Computed values

Q: What does DSH give for zinc-blende ZnTe?
A: The calculated lowest direct bandgap is 2.464 eV.
Experimentally, ZnTe (F-43m) has a band gap of 2.28 eV (298 K).

Q: What does LAK give for Al<sub>2</sub>GaN<sub>3</sub> [No. 129] (+1.2% biaxial strain in the (110) plane)?
A: The calculated lowest direct bandgap is 3.332 eV.
In the lab, Al2GaN3 (alloy, P63mc) shows a band gap of 4.87 eV (film, optical transmittance and reflectance).

Task: estimate the LDA result for CdSbI [No. 11] (remark: doubtful: the gap is so narrow that the bands may be crossed or inverted).
Answer: calculated lowest direct bandgap 0.019 eV

Task: estimate the PBEsol0 result for Hg<sub>2</sub>Cd<sub>3</sub>STe<sub>4</sub> [No. 44].
Answer: calculated lowest direct bandgap 1.143 eV

Task: estimate the DD-r2SCANH result for InLiCs<sub>2</sub>F<sub>6</sub> [No. 164] (+1.5% shear strain between [11-20] and [0001]).
Answer: calculated lowest direct bandgap 11.21 eV

Task: estimate the GW (G₀W₀@HSE06) result for AlGa<sub>3</sub>P<sub>2</sub>Sb<sub>2</sub> [No. 35] (+4.5% uniaxial strain along [001]).
Answer: calculated lowest direct bandgap 0.988 eV

Task: estimate the HSE06 result for RbSbF<sub>6</sub> [No. 225].
Answer: calculated lowest direct bandgap 7.934 eV

Q: What does PBEsol+D3(BJ) give for Al<sub>2</sub>GaInP<sub>4</sub> [No. 38]?
A: The calculated lowest direct bandgap is 1.305 eV.

Task: estimate the DD-r2SCANH result for ZnCaSbH [No. 166].
Answer: calculated lowest direct bandgap 2.339 eV

Q: What does HSE06 give for SnGaNaS<sub>4</sub> [No. 82]?
A: The calculated lowest direct bandgap is 3.480 eV and the hole eff. mass (directional harmonic avg.) is 0.938 m_0.

Task: estimate the BLYP result for AlIn<sub>3</sub>PAs<sub>3</sub> [No. 160] (-3% uniaxial strain along [1-100]) (remark: doubtful: the gap is so narrow that the bands may be crossed or inverted).
Answer: calculated lowest direct bandgap 0.126 eV

Q: What does optB88-vdW give for Al5P3As2 [Imm2]?
A: The calculated lowest direct bandgap is 1.423 eV.

Q: What does PBEsol give for CsPSSe<sub>2</sub> [No. 71] (-0.8% uniaxial strain along [100])?
A: The calculated lowest direct bandgap is 1.125 eV.

Q: What does r2SCAN+rVV10 give for Rb<sub>4</sub>TeSe [No. 123]?
A: The calculated lowest direct bandgap is 2.121 eV.

Q: What does r2SCAN+rVV10 give for Al<sub>2</sub>LuN<sub>3</sub> [No. 44]?
A: The calculated lowest direct bandgap is 2.611 eV.

Q: What does DD-r2SCANH give for magnesite (MgCO3) [R-3c] (at 5 GPa)?
A: The calculated lowest direct bandgap is 9.894 eV.

Q: What does OFR2 give for δ-Ga<sub>2</sub>O<sub>3</sub>?
A: The calculated lowest direct bandgap is 2.633 eV.
In the lab, Ga2O3 (β, C2/m) shows a smallest direct gap of 4.9 eV (ARPES).

Task: estimate the HSE06 result for NiS<sub>6</sub>F<sub>2</sub> [No. 12].
Answer: calculated lowest direct bandgap 2.920 eV

Q: What does r2SCAN+D3(BJ) give for AuBr<sub>3</sub> [No. 2] (at 1.5 GPa)?
A: The calculated lowest direct bandgap is 0.994 eV.

Q: What does HSE06 give for Li<sub>2</sub>CsSbBr<sub>6</sub> [No. 148]?
A: The calculated lowest direct bandgap is 3.735 eV.

Task: estimate the PBEsol+SOC result for Cs3KSe2 [P-4m2].
Answer: calculated lowest direct bandgap 1.696 eV

Q: What does LAK give for ZnLi<sub>2</sub>F<sub>4</sub> [No. 139]?
A: The calculated lowest direct bandgap is 6.300 eV.

Q: What does PBEsol0 give for AlBAs<sub>2</sub> [No. 160] (+2% biaxial strain in the (0001) plane)?
A: The calculated lowest direct bandgap is 1.732 eV.

Q: What does PBEsol give for Au<sub>2</sub>SrBa<sub>4</sub>S<sub>7</sub>O [No. 8]?
A: The calculated lowest direct bandgap is 0.205 eV.